First-principles data

HSE run on orthorhombic Zr3HfTi2Ge2Si [Amm2] finished: formation energy per atom = -0.9 eV atom⁻¹
vdW-DF2 run on MgHf2C [R3m] (remark: doubtful: it includes the strain energy of another functional's geometry) finished: formation energy per atom = -0.5 eV atom⁻¹
PET-OMAD-S (machine-learned potential) run on V2AlC [R3m] finished: formation energy per atom = -0.6 eV atom⁻¹; vs measured: V2AlC (P63/mmc): formation enthalpy = -188 kJ/mol, or -0.488 eV per atom (give or take 0.037, at 298 K, from a reaction's equilibrium temperature)
LDA run on SrCa2As2 [P-3m1] finished: formation energy per atom = -1.2 eV atom⁻¹
r2SCAN+D3(BJ) run on Ca2AlF8 [C2/m] finished: formation energy per atom = -3.7 eV atom⁻¹
HSE run on Zr3Ni2Ga [P4/mmm] finished: formation energy per atom = -0.4 eV atom⁻¹
r2SCAN+rVV10 run on Sr4SeTe2S [Cmmm] finished: formation energy per atom = -2.2 eV atom⁻¹
LDA run on monoclinic TiNbSe4 [P2/m] (remark: doubtful: it includes the strain energy of another functional's geometry) finished: formation energy per atom = -1.0 eV atom⁻¹